DFT results

zincblende BeTe | PET-OMAD-S (machine-learned potential) | v_L (polycrystal): 4.624 km/s | S-wave velocity of the polycrystalline material: 2.740 km/s | Debye characteristic temperature from elastic data: 321.9 K
Al2In2PAs3 (C2/m) | HSE06 | calculated band gap: 0.0 eV
TlSr2IO6 (R3) | r2SCAN (remark: without LO-TO splitting) | highest-frequency Γ mode without LO–TO splitting: 675 cm-1
In2O3 (R3m) | PBEsol | average volume per atom: 13 Å³/atom [experimental value: In2O3 (R-3c): volume = 12.61 Å³/atom (diffraction)]
LiBTiO4 (I-4) | LDA | calculated minimum direct band gap: 3.961 eV
KCsSe (P4_2/mmc), in the unit cell of CsKS | MACE-MPA-0 (machine-learned potential) | lowest optical phonon frequency at Γ (imaginary shown as negative): 28.40 cm-1
TaLiO2 (P6_3/mmc) | r2SCAN (remark: doubtful) | conduction-band effective mass: 1.64 mₑ
Sc2N (I4_1/amd) | PET-OMat-S (machine-learned potential) | average volume per atom: 16 Å³/atom
Sn2PbCdS3Se (Pm) | PET-OMAD-S (machine-learned potential) | average volume per atom: 24 Å³/atom
W3PN2 (R32) | PET-OMAD-S (machine-learned potential) (remark: doubtful: the cell and its end members may not have kept one structure) | WN–WP mixing energy (P-6m2 endmembers as reference): 230.9 meV/atom
FeRu3La2 (R-3m) | r2SCAN (remark: doubtful) | formation enthalpy: -0.1 eV atom⁻¹
HgBa2O2Cl2 (C2/m) | MACE-MPA-0+D3(BJ) (machine-learned potential) | average volume per atom: 25 Å³/atom